DFT results

We ran DFT (PBEsol) on a (100)-oriented surface of VRuNiGa in I-4m2 (film thickness 5.7 Å) and found that its density of states within about 0.2 eV of the Fermi energy is 0.953 states/eV per atom.

We ran rVV10 on a sheet of PH4Br in P4/nmm (3 layers) and found that its VBM depth below vacuum is 7.12 eV.

We ran PET-OMAD-S (machine-learned potential) on a neutral P-on-N antisite defect (site 1 of 3) in B5N3P2 in R3m (40-atom supercell, referenced to the pure elements) and found that its ΔEf is 1.96 eV.

When Se substituting for Te (next to 2 Cd and 2 Hg) in Cd4HgS3Te2 in Cm (1 in 6) is calculated with WC (remark: doubtful: it includes the strain energy of another functional's geometry), the energy of substitution is -0.45 eV.

When a neutral Tl-on-Bi antisite defect in ScTl2BiSe4 in P2/m (32-atom supercell, referenced to the pure elements) is calculated with DFT (PBEsol), the ΔEf is 0.88 eV.

We ran HSE06 hybrid DFT on a neutral As-on-Ga antisite defect (site 1 of 2) in InGaAs2 in Pmm2 (calculated in a cell of 24 atoms) and found that its calculated gap between the highest occupied and lowest unoccupied levels is 0.000 eV.

When a (110)-oriented surface of Sn5Te6 in C2/m (film thickness 6.2 Å) is calculated with HSE06 hybrid DFT, the density of states within about 0.2 eV of the Fermi energy is 0.319 states/eV per atom.

When RuP in C2/m is calculated with HSE06 hybrid DFT, the calculated bandgap is 0.00 eV.

We ran r2SCAN meta-GGA on a neutral Zn-on-Mg antisite (next to 2 Zn) in SrMg4Zn in Pmma (24-atom cell) and found that its density of states within about 0.4 eV of the Fermi energy is 0.465 states/eV per atom.

When a (110)-oriented surface of Y5PtZn4 in P4/mmm (film thickness 10.0 Å) is calculated with HSE06 hybrid DFT (remark: doubtful: it includes the strain energy of another functional's geometry), the γ_surf is 1.16 J m⁻².

We ran optB88-vdW on a (11-20)-oriented surface of PdCu2Sn2 in P-6m2 (film thickness 6.6 Å) (remark: doubtful: it includes the strain energy of another functional's geometry) and found that its γ_surf is 0.87 J m⁻².

When a neutral Sc vacancy (site 4 of 4) in Sc4InGaN6 in Pmm2 (calculated in a cell of 24 atoms) is calculated with MS1 (remark: doubtful: the moment doesn't fit the electron count, so bands are partly filled on this k-mesh), the M_tot per cell is 2.751 Bohr magnetons and the highest spin moment of any atom is 0.426 Bohr magnetons.

When a Ti dopant on a Sn site in stannite-type Cu2HgSnS4 (1 out of 4) is calculated with WC, the calculated largest Eg near the Fermi energy is 0.238 eV and the calculated gap between the highest occupied and lowest unoccupied levels is 0.238 eV. Experiment gives undoped Cu2HgSnS4 (I-42m) an optical gap of 0.9 eV (at an unstated temperature).

We ran HSE06 hybrid DFT on Mg3ZrIr4 in Im-3m and found that its density of states within about 0.4 eV of the Fermi energy is 0.218 states/eV per atom.

When a 2D sheet of TiTe2 in R-3m (thickness of 2 layers) is calculated with r2SCAN+D3(BJ), the average nearest-neighbor distance ⟨dNN⟩ is 2.765 Å, the geometric thickness (center to center of the outermost atoms) is 10.32 Å and the average layer spacing d_avg is 6.887 Å.

We ran PET-OMAD-S+D3(BJ) (machine-learned potential) on a 2D sheet of Sb2SeTe2 in P2/m (thickness of 3 layers) and found that its cleavage energy Ecl is 0.78 J m⁻².

When BaPdGe2 in R-3m is calculated with DFT (PBEsol), the formation energy per atom is -0.68 eV/atom.

When the (100) surface of FrAuSe in Cmcm (10.9 Å film) is calculated with r2SCAN+D4, the VBM depth below vacuum is 4.11 eV.

When a Mo dopant on an Al site in V2AlC MAX phase in P6_3/mmc (1 out of 8) is calculated with r2SCAN meta-GGA, the density of states within about 0.4 eV of the Fermi energy is 0.551 states/eV per atom.

When a La dopant on a Sr site (3-fold site) in Sr5Pd2In in Fmmm (1 out of 20) is calculated with r2SCAN meta-GGA, the density of states within about 0.4 eV of the Fermi energy is 0.543 states/eV per atom.

We ran r2SCAN meta-GGA on a neutral interstitial B atom in CoPd8 in I4/mmm (in the palladium-rich limit, using a cell of 27 atoms) and found that its ΔEf is -0.71 eV.

When a (010)-oriented surface of HgZn2Se3 in Cc (film thickness 12.3 Å) is calculated with DFT (PBEsol), the VBM depth below vacuum is 5.52 eV.

We ran r2SCAN meta-GGA on a Cs dopant on a K site (next to 4 F and 2 H) in K2HF in P4/mmm (1 out of 16) and found that its unit cell dimension a is 3.891 Å, its lattice parameter c is 5.495 Å, its ⟨d⟩ from the doped site to its 6 NNs is 2.899 Å and its ΔV/V (per-atom volumes) is 3.139 %.

We ran LDA+SOC on CuI in P-3m1 and found that its calculated lowest direct bandgap is 1.196 eV. Measurements on CuI (sphalerite, F-43m) find a band gap of 2.95 eV (298 K, direct).